{"compound": "AgAsSe2", "space_group": "R-3m, no. 166", "method": "HSE06", "theoretical VBM–CBM gap [eV]": 0.39, "measured": "AgAsSe2 (rocksalt (B1), Fm-3m): band gap = 0.9 eV"}
{"compound": "Tl4Ta2S11", "space_group": "P-1", "system": "on the r2SCAN+rVV10 structure", "method": "r²SCAN0", "theoretical VBM–CBM gap [eV]": 2.98}
{"compound": "full-Heusler Ru2VGe", "method": "HSEsol", "average volume per atom [Å³ per atom]": 13.0}
{"compound": "Sr2CuO2Br2", "space_group": "I4/mmm, no. 139", "method": "PBEsol+U", "remark": "on the crystal relaxed again in that, with a U of 7 eV on Cu", "static dielectric constant ε0": 10.5}
{"compound": "Cr3Si", "space_group": "Pm-3n", "method": "PBEsol", "spin magnetic moment of Cr [Bohr magnetons]": 0.00}
{"compound": "sodium indate", "space_group": "R-3m, no. 166", "method": "PBE+D3", "theoretical VBM–CBM gap [eV]": 2.05, "measured": "band gap = 3.9 eV (rhombohedral delafossite, powder, diffuse reflectance spectroscopy)"}
{"compound": "Cu3Mg(OH)6Cl2", "space_group": "P-3m1, no. 164", "method": "r²SCAN+D3", "net magnetic moment μ [μ_B/atom]": 0.17}
{"compound": "tungsten(IV) chloride", "space_group": "C2/m, no. 12", "method": "LAK", "formation energy [eV atom⁻¹]": -1.13, "measured": "formation enthalpy = -443 kJ/mol (298 K)"}
{"compound": "rock salt rubidium bromide", "method": "BEEF-vdW", "polycrystalline shear modulus G [GPa]": 6.49, "isotropic Young's modulus [GPa]": 16.5, "polycrystalline Poisson's ratio ν": 0.272, "elastic stiffness c11 [GPa]": 28.5, "elastic stiffness c12 [GPa]": 3.9, "elastic stiffness c13 [GPa]": 3.9, "measured": "shear modulus = 6.35 GPa (rock salt, single crystal, 300 K, Hill average of measured single-crystal constants, ultrasonic pulse), Young's modulus = 17 GPa (polycrystal, 298 K), Poisson's ratio = 0.29 (polycrystal, 298 K), C11 = 31.52 GPa (cubic, single crystal, 300 K), C12 = 4.672 GPa (NaCl type, single crystal, 298 K)"}
{"compound": "cubic yttrium sesquioxide", "method": "r2SCAN", "polycrystalline shear modulus G [GPa]": 66.1, "isotropic Young's modulus [GPa]": 173, "polycrystalline Poisson's ratio ν": 0.307, "elastic stiffness c11 [GPa]": 223, "elastic stiffness c12 [GPa]": 112, "elastic stiffness c13 [GPa]": 112, "measured": "shear modulus = 65 GPa, Young's modulus = 170 GPa (ceramic), Poisson's ratio = 0.3 (polycrystal, 99.99% dense, ultrasonic pulse-echo), C11 = 224 GPa (cubic), C12 = 101 GPa (cubic, single crystal, 298 K)"}
{"compound": "zinc tungsten oxide", "space_group": "P2/c, no. 13", "method": "LAK", "average volume per atom [Å³ per atom]": 11.2, "measured": "volume = 11.03 Å³/atom (diffraction)"}
{"compound": "strontium indium niobium oxide (Sr2InNbO6)", "space_group": "P21/c, no. 14", "method": "PBE+D3", "formation energy [eV atom⁻¹]": -2.69}
{"compound": "HgCl2", "space_group": "Pnma", "method": "r2SCAN", "energy required to separate the solid into free neutral atoms [eV atom⁻¹]": 1.79, "measured": "cohesive energy = 529 kJ/mol (enthalpy of atomisation at 298 K)"}
{"compound": "Ni2ZrSn", "space_group": "Fm-3m", "method": "r2SCAN", "compressional wave velocity vp [km/s]": 5.15, "speed of sound (shear) [km/s]": 2.47, "characteristic Debye temperature Θ [K]": 329, "measured": "Debye temperature = 318 K (Heusler)"}
{"compound": "dicobalt silicate", "space_group": "Pnma, no. 62", "method": "AM05", "remark": "in its own antiferromagnetic order", "net magnetic moment μ [μ_B/atom]": 0.00}
{"compound": "niobium iron antimonide", "space_group": "F-43m, no. 216", "method": "vdW-DF2", "formation energy [eV atom⁻¹]": -0.16}
{"compound": "Pb2VO2(SeO3)2Cl", "space_group": "P21, no. 4", "method": "PBE", "lattice parameter a [Å]": 8.604, "lattice parameter b [Å]": 5.372, "c lattice constant [Å]": 11.009, "lattice angle β [°]": 112.46, "measured": "a = 8.333, b = 5.317, c = 10.71 Å (single crystal, 293 K, single-crystal X-ray diffraction, on the paper's own axes)"}
{"compound": "YbP", "space_group": "Fm-3m", "method": "revTPSS", "lattice parameter a [Å]": 5.556, "measured": "a = 5.554 Å (NaCl type)"}
{"compound": "strontium gallium sulfide", "space_group": "Fddd, no. 70", "method": "r²SCAN-L", "theoretical VBM–CBM gap [eV]": 3.08, "measured": "band gap = 4.4 eV (orthorhombic)"}
{"compound": "RuIn3 intermetallic", "space_group": "P42/mnm, no. 136", "method": "optB86b-vdW", "theoretical smallest direct gap [eV]": 0.57}
{"compound": "monoclinic nickel diphosphide", "method": "HSE06", "theoretical smallest direct gap [eV]": 1.49, "measured": "band gap = 0.5 eV (monoclinic, polycrystal, thermal gap, extrapolated to 0 K, resistivity versus temperature)"}
{"compound": "seligmannite PbCuAsS3", "method": "vdW-DF2", "lattice parameter a [Å]": 7.948, "lattice parameter b [Å]": 8.550, "c lattice constant [Å]": 9.301, "measured": "a = 7.634, b = 8.076, c = 8.737 Å (diffraction, on the paper's own axes)"}
{"compound": "lutetium lithium fluoride", "space_group": "I41/a, no. 88", "method": "PBEsol", "theoretical smallest direct gap [eV]": 7.35, "measured": "band gap = 11.0 eV (scheelite)"}
{"compound": "SrMn2As2", "space_group": "P-3m1", "method": "BEEF-vdW", "formation energy [eV atom⁻¹]": -0.66}